orthorhombic ErPO₄ (Cmcm, #63) by r²SCAN → formation energy -3.2 eV per atom; vs experiment: ErPO4 (I41/amd): formation enthalpy = -1985 kJ/mol (powder, 298 K, oxide-melt drop solution calorimetry)
orthorhombic SnBrF (Cmce, #64) by r2SCAN+rVV10 → density 5.22 g/cm³, energy above competing phases 9 meV/atom, cohesive energy 3.59 eV/atom
rhombohedral InF₃ (indium fluoride) (R3̄c, #167), temperature: 300 by Boltzmann equation in PET-OMAD (on a structure that the potential relaxed and DFT didn't) → mean lattice thermal conductivity at 300 K by the Boltzmann equation in a learned potential 4.20 W/(m K), lattice thermal conductivity in its best direction at 300 K by the Boltzmann equation in a learned potential 5.70 W/(m K), lattice thermal conductivity in its worst direction at 300 K by the Boltzmann equation in a learned potential 3.40 W/(m K), ratio of the best direction's lattice thermal conductivity to the worst's at 300 K by the Boltzmann equation in a learned potential 1.66, mean lattice thermal conductivity with one isotope of each element at 300 K by the Boltzmann equation in a learned potential 4.20 W/(m K), mean width of the phonons, as a share of their frequency, at 300 K by the Boltzmann equation in a learned potential 4.7 %
tetragonal Na₂SnAs₂ (sodium tin arsenide) (I4̄2d, #122) by r2SCAN+rVV10 → magnetic moment 0.0 μB per atom
tetragonal NaAlSe₂ (sodium aluminum selenide) (I4̄2d, #122) by r²SCAN → electron effective mass 0.25 electron masses
orthorhombic Mg₂RuRh intermetallic (Pmmn, #59) by r²SCAN → volume 15 Å³ per atom
cubic Na₆HSe₂F (Fm3̄m, #225) by HSE06 → calculated band gap 4.2 eV
Rh4Be7 (P-6m2) by r²SCAN → magnetic moment 0.0 μB per atom
Ca2Hg2Po (P-3m1) by r²SCAN → density 7.71 g/cm³, energy above competing phases 42 meV/atom, cohesive energy 2.38 eV/atom, states at Fermi level 0.25 per eV per atom
K2ICl3 (R-3m), gap: HSE06, wavelength: 589, thickness: 500 by PBE with independent particles and HSE06's gap, where absorption reaches 1 per μm → photon energy at which absorption reaches 1 per μm 4.57 eV
hexagonal Rb₂Te (rubidium telluride) (P6₃/mmc, #194) by HSE06 → calculated least direct gap 2.18 eV
orthorhombic BaAg₂SnTe₄ (barium silver tin telluride) (I222, #23) by r2SCAN+rVV10 → calculated band gap 0.0 eV
trigonal LuAgTe₂ (lutetium silver telluride) (P3m1, #156) by r2SCAN+rVV10 (remark: without LO-TO splitting) → highest zone-center phonon 165 cm⁻¹
monoclinic ZnBe₂F₆ (zinc beryllium fluoride) (C2, #5) by r²SCAN → density 2.96 g/cm³, energy above competing phases 52 meV/atom, cohesive energy 4.74 eV/atom
orthorhombic Li₂CdOCl₂ (Cmc2₁, #36) by r2SCAN, for one domain at 0 K → size of the longitudinal piezoelectric coefficient d along c 15.4 pC/N
cubic Tl₂GeF₆ (Fm3̄m, #225) by r²SCAN → magnetic moment 0.0 μB per atom
orthorhombic Be₂Ga₂O₅ (beryllium gallium oxide) (C222₁, #20) by r2SCAN, averaged at 300 K → mean hole mass 3.61 mₑ
K4MgI6 (Im-3m) by r2SCAN+rVV10 → formation energy -1.5 eV per atom
orthorhombic CaSc₂CuC₄ (calcium scandium copper carbide) (Immm, #71) by PBE → volume 13 Å³ per atom
hexagonal Nb₂BP (P6₃/mmc, #194) by PBE → magnetic moment 0.0 μB per atom
tetragonal Th₂Al intermetallic (I4/mcm, #140) by r2SCAN+rVV10 → highest plasma frequency 4.92 eV, ratio of the highest to the middle plasma frequency 1.4
monoclinic CuTeSeCl (P2₁/c, #14) by HSE06 → calculated least direct gap 1.90 eV
monoclinic Na₃Ca₂SbO₆ (C2/m, #12) by r²SCAN → volume 13 Å³ per atom
orthorhombic LaSI (Pbca, #61) by r2SCAN+rVV10 → change of the mean refractive index with pressure 24.06 10⁻³ per GPa, largest stress-optic coefficient 19.93 per TPa, largest acousto-optic figure of merit for longitudinal sound 44.91 10⁻¹⁵ s³/kg, largest Brillouin figure n⁷p²/ρv 695 10⁻⁹ m² s/kg